With DFT (r2SCAN), we obtain for MgIrZn2 (space group #63) a density of 8.82 g/cm³, an energy above competing phases of 123 meV/atom, a cohesive energy of 3.19 eV/atom and a states at Fermi level of 0.31 per eV per atom.
With DFT (PBEsol), we obtain for CrB-type scandium monosilicide (wavelength: 250, thickness: 10) a yellowness b* of -2, a chroma C* of 3, a share of sunlight that a flat surface absorbs of 50 %, a transmittance of daylight through a film 10 nm thick of 26 %, a width of the hyperbolic range of photon energy of 0.38 eV and a contrast of the reflectance between polarisations at 250 nm of 7 points.
With DFT (r2SCAN), we obtain for HoRu2B2(0 1 0) (space group #70) a work function of 4.15 eV.
Calculations on SrCa3Mg4Si8O24(0 1 1) (space group #3) with r²SCAN+rVV10 yield a surface energy of 1.32 J/m2.
Calculations on anti-CdI2-type ditantalum carbide with G0W0@r²SCAN yield a lifetime of electrons at 2 eV by G0W0 of 12.3 fs, an inelastic mean free path of electrons at 2 eV by G0W0 of 9.0 nm, an inelastic mean free path of electrons at 5 eV by G0W0 of 1.1 nm, a lifetime of holes at 2 eV by G0W0 of 10.9 fs and an inelastic mean free path of holes at 2 eV by G0W0 of 3.4 nm.
With DFT (r2SCAN), we obtain for MgZr3 (space group #63) a phonon-limited resistivity at 300 K along the best direction in r2SCAN, with any correction for spin-orbit coupling of 101.27 μΩ cm.
Measurements on CaO (Fm-3m) find a mean surface energy of 1.31 J/m² (heat of solution). With r²SCAN+rVV10, we obtain for the (10-10) surface of CaO (space group P63/mmc) a surface energy of 0.95 J/m2.
Calculations on CaYSi2 (space group #59) with DFT (r2SCAN) yield a width of the hyperbolic range of photon energy of 0.00 eV, a chroma C* of 5, a lightness L* of 67, a redness a* of 2, a yellowness b* of -5 and a least plasma energy over polarisations of 1.38 eV.
Calculations on Zr2NbSi2 (space group #127) with DFT (r2SCAN) yield a formation energy of -0.91 eV/atom.
With r²SCAN+U, we obtain for La2MgTiO6 (space group P21/c) a lattice thermal conductivity along a at 300 K by the Boltzmann equation in r2SCAN+U of 4.82 W/(m K), a lattice thermal conductivity along b at 300 K by the Boltzmann equation in r2SCAN+U of 3.94 W/(m K), a lattice thermal conductivity along c at 300 K by the Boltzmann equation in r2SCAN+U of 4.76 W/(m K), a lattice thermal conductivity in its best direction at 300 K by the Boltzmann equation in r2SCAN+U of 4.92 W/(m K), a free path beyond which half of the heat is carried at 300 K by the Boltzmann equation in r2SCAN+U of 72.4 nm and a mean lattice thermal conductivity with one isotope of each element at 300 K by the Boltzmann equation in r2SCAN+U of 4.41 W/(m K).
With Boltzmann equation in r²SCAN, we obtain for CuInW2O8 (space group #15) a share of the lattice thermal conductivity that is tunnelling between modes at 300 K by the Boltzmann equation in r2SCAN of 12.25 %, a ratio of the best direction's lattice thermal conductivity to the worst's at 300 K by the Boltzmann equation in r2SCAN of 2.14, a lattice thermal conductivity in its worst direction at 300 K by the Boltzmann equation in r2SCAN of 2.32 W/(m K), a mean width of the phonons, as a share of their frequency, at 300 K by the Boltzmann equation in r2SCAN of 2.35 % and a mean lattice thermal conductivity in r2SCAN at 300 K of 3.37 W/(m K).
Calculations on SrNiAl4(1 5 0) (space group #63) (ISPIN = 1) with DFT (r2SCAN) yield a work function of 3.52 eV.
With r²SCAN+rVV10, we obtain for La4InSb2 (space group #122) (remark: the magnetic order is undecided) a magnetic moment of 0.09 μB/atom.
With an independent-particle absorption spectrum (r²SCAN, shifted to HSE06's gap), we obtain for K2HgGeTe4 (space group #121) a computed height of the onset of absorption above the band gap of 0.44 eV, a birefringence at 589 nm of 0.885 and a refractive index at 589 nm of 3.27.
With DFT (r2SCAN), we obtain for Ti2MoCu (space group #123) a density of 7.03 g/cm³, an energy above competing phases of 8 meV/atom, a cohesive energy of 4.85 eV/atom and a states at Fermi level of 0.91 per eV per atom.
With r²SCAN+rVV10, we obtain for Ba2Cu2ThSe5(1 0 -1) (space group #12) a surface energy of 0.47 J/m2.
Calculations on orthorhombic MgGeN2 (space group Pna21) with r²SCAN+rVV10 yield a lattice thermal conductivity along a at 300 K by the Boltzmann equation in r2SCAN of 63.21 W/(m K), a lattice thermal conductivity along b at 300 K by the Boltzmann equation in r2SCAN of 67.02 W/(m K), a lattice thermal conductivity along c at 300 K by the Boltzmann equation in r2SCAN of 68.78 W/(m K), a free path beyond which half of the heat is carried at 300 K by the Boltzmann equation in r2SCAN of 283.4 nm, a mean lattice thermal conductivity with one isotope of each element at 300 K by the Boltzmann equation in r2SCAN of 73.41 W/(m K) and a share of the heat-carrying phonons' scattering that is by four-phonon collisions at 300 K by the Boltzmann equation in r2SCAN of 1.9 %.
As measured, PdTe (P63/mmc) has a resistivity of 61.7 μΩ cm (NiAs-type hexagonal, single crystal, 300 K, four-probe resistivity). Calculations on kotulskite (PdTe) (space group P63/mmc) with DFT (r2SCAN) yield a resistivity at 300 K of 29.3 μΩ cm.
With r²SCAN+D4, we obtain for Cu2SiSe3 (space group #144) a lowest optical vibration of 48 cm⁻¹, a highest vibration at Γ, with the longitudinal shift of 443 cm⁻¹, a total width of the hyperbolic ranges of 50.5 cm⁻¹ and a lowest polar vibration of 289 cm⁻¹.
Calculations on eta2-CuAl with phonons alone in PBEsol, at 300 K yield a mean free path of electrons at 300 K of 26.8 nm.
Calculations on Ti2Ta2In (space group I4/mmm) with DFT (PBEsol) yield a density of 10.71 g/cm³, an energy above competing phases of -7 meV/atom and a states at Fermi level of 0.95 per eV per atom.
With DFT (r2SCAN), we obtain for Ca4Al2Si2O11 (space group #5) a magnetic moment of 0.00 μB/atom.
With DFT (r2SCAN), we obtain for Cd3ZnSe4 (space group #215) a magnetic moment of 0.00 μB/atom.
Calculations on CoHf2N2 (space group #139) (compare: mixture) with PBEsol against the same mixture relaxed again yield an energy in PBEsol above the mixture of its competing phases of -17 meV per atom.